Calculated properties

According to HISS, PtTa2Ti (Ama2) has a volume per atom of 16.6 Å³ per atom.

At the DFT-LDA level, OTe2Zn3 (Cmc21) (remark: doubtful: it includes the strain energy of another functional's geometry) shows an E_f of -0.71 eV atom⁻¹.

Experiment gives BrCs (cubic, Pm-3m) a density of 4.44 g/cm³. According to DFT (r2SCAN), BrCs (P63/mmc) (started as wurtzite) has a density of 2.907 g/cm^3, a ⟨dNN⟩ of 3.589 Å, a lattice constant a of 6.217 Å, a lattice constant c of 7.265 Å and a shortest distance between cesium and a neighbouring atom of 3.589 Å.

At the DFT (PBEsol) level, CN3TaZr3 (Pmm2) shows a B0 of 280 GPa.

Experiment gives AsBeNa (P63/mmc) a volume of 18.85 Å³/atom (diffraction). According to DFT (PBEsol), AsBeNa (P63/mmc) has a volume per atom of 18.5 Å³ per atom.

At the PET-MAD-S 1.6+D3(BJ) (machine-learned potential) level, LiNa2P (P63/mmc) shows an E_f of -0.62 eV atom⁻¹.

According to DFT (PBEsol), Y3FeZn2 (P4/mmm) has a net spin moment of 0.19 μ_B/atom.

At the r²SCAN+rVV10 level, Ir3V (P63/mmc) (remark: doubtful) shows a DOS near EF (about ±0.2 eV) of 0.353 states/eV per atom.

At the DFT (PBEsol) level, CsB3S5 (P1) shows a static dielectric constant ε0 of 6.1.

At the HSE12 level, Be2Se3TeZn2 (Pm) shows a computed band gap of 2.64 eV.

At the PBEsol+DMFT level, Nb3AlC (Pm-3m) shows a long-time d-shell moment in the paramagnet (maximum over sites) of 0.213 Bohr magnetons, a largest equal-time local magnetic moment of any d shell of 1.733 Bohr magnetons and a quasi-particle mass in units of the bare band mass of 1.143.

At the DFT (r2SCAN) level, HfCo3Zn2 (P4/mmm) shows a DOS near EF (about ±0.2 eV) of 0.785 states/eV per atom, a spin polarisation near the Fermi level of -49.39 % and a maximum spin magnetic moment on a single atom of 1.711 Bohr magnetons.